## TiWC2 (Pmm2)
MACE-MPA-0 (machine-learned potential) results
K0: 339 GPa

## Ca2ZrRuO6 (C2/m)
SevenNet-0 (machine-learned potential) results
K0: 155 GPa

## Re (Fm-3m)
PBEsol results
K0: 392 GPa
expt.: Re (hcp, P63/mmc): bulk modulus = 372 GPa

## K2ZrWS6 (P4/mmm)
PET-MAD-S 1.6 (machine-learned potential) results
K0: 79 GPa

## Fe3Pt5 (Pm)
MACE-MPA-0 (machine-learned potential) results
K0: 216 GPa

## silver metavanadate (Fd-3m), in the unit cell of AgSbO3
PET-MAD-S 1.6+D3(BJ) (machine-learned potential) results
K0: 94 GPa

## Sn2WO5 (C2/m)
PET-MAD-S 1.6 (machine-learned potential) results
K0: 34 GPa

## CsAu3Se2 (P-3m1), in the unit cell of RbAu3Se2
MACE-MPA-0 (machine-learned potential) results
K0: 12 GPa

## FePt3Ni2 (Pmmm)
PET-OMat-S (machine-learned potential) results
K0: 180 GPa

## zirconium germanate (I-4m2)
MACE-MPA-0+D3(BJ) (machine-learned potential) results
K0: 171 GPa
expt.: ZrGeO4 (I41/a): bulk modulus = 238 GPa (high-pressure angle-dispersive powder X-ray diffraction)

## AlB3N2P2 (R3m)
GFN1-xTB (tight binding) results
K0: 173 GPa

## B2 nickel monoaluminide (Pm-3m)
MACE-MPA-0 (machine-learned potential) results
K0: 171 GPa
expt.: bulk modulus = 158 GPa

## hcp copper
GFN1-xTB (tight binding) results
K0: 73 GPa
expt.: Cu (phase not stated): bulk modulus = 138.5 GPa (160 K, isothermal)

## ordered Cu2Ge0.5Si0.5O4 (I-4)
SevenNet-0 (machine-learned potential) results
remark: doubtful: it relaxed to a cell whose proportions differ from the given one's by over 8%
K0: 112 GPa

## half-Heusler ScAuSn
r2SCAN results
K0: 101 GPa

## ordered GaSb0.75P0.25 (P-43m)
r2SCAN results
K0: 61 GPa

## ruthenium (Fm-3m)
PBEsol results
K0: 343 GPa
expt.: Ru (hcp, P63/mmc): bulk modulus = 320.8 GPa

## iridium
SCAN results
K0: 406 GPa
expt.: bulk modulus = 355 GPa (fcc, 300 K)

## ordered Ba0.5Sr0.5ZrO3 (Fm-3m)
SevenNet-0 (machine-learned potential) results
K0: 155 GPa

## rock-salt ZnO (Fm-3m)
PBE+U results
K0: 169 GPa
expt.: bulk modulus = 202.5 GPa (powder, 300 K, high-pressure X-ray diffraction)

## ordered Cd0.5Zn0.5Se (R3m)
PBEsol results
K0: 57 GPa

## tantalum nitride (P6_3/mmc)
PBE results
K0: 337 GPa
expt.: TaN (phase not stated): bulk modulus = 288 GPa

## PdFe (R-3m)
MACE-MPA-0 (machine-learned potential) results
K0: 164 GPa

## Pd6GeSi2 (P-62m)
MACE-MPA-0 (machine-learned potential) results
K0: 166 GPa

## wurtzite indium antimonide (P6_3mc)
PBEsol results
K0: 43 GPa
expt.: InSb (zincblende, F-43m): bulk modulus = 45.6 GPa (ultrasonic)

## WMo2N3 (Cm)
PET-MAD-S 1.6 (machine-learned potential) results
K0: 312 GPa

## hexagonal sodium phosphide (P6_3/mmc)
PBEsol results
K0: 26 GPa
expt.: bulk modulus = 26.5 GPa (hexagonal Na3As-type, powder, 300 K, XRD pressure-volume data)

## R8 Si (R-3)
LDA results
K0: 90 GPa
expt.: bulk modulus = 108 GPa (Si-XII (r8), pressure derivative fixed at 5, compression)

## Li3Zn (Fm-3m)
PET-MAD-S 1.6 (machine-learned potential) results
K0: 23 GPa

## Ga3AlIn2N6 (P31m)
GFN1-xTB (tight binding) results
K0: 91 GPa

## willemite-II silicon nitride
MACE-MPA-0 (machine-learned potential) results
K0: 259 GPa
expt.: Si3N4 (P63/m): bulk modulus = 270 GPa (equation of state)

## BP (P63/mmc)
optB88-vdW results
K0: 71 GPa
expt.: BP (F-43m): bulk modulus = 169 GPa